DFT results

Hf3Zr2C4N (space group Cm), (100)-plane biaxial strain: -3%; DFT-PBEsol (remark: doubtful); energy relative to the unstrained cell: 41.98 meV/atom
Bi2TiWO8 (space group C2); DFT-PBE; mean electron effective mass: 0.85 m_e
ordered Ga1.5Al0.5O3 (space group Cm), at 3 GPa; SevenNet-l3i5 (machine-learned potential); volume: 10.4 Å³/atom
WZ GaAs, (0001)-plane biaxial strain: -0.75%; GFN1-xTB (tight binding); volume: 23.8 Å³/atom; vs experiment: unstrained GaAs (F-43m): volume = 22.59 Å³/atom (diffraction)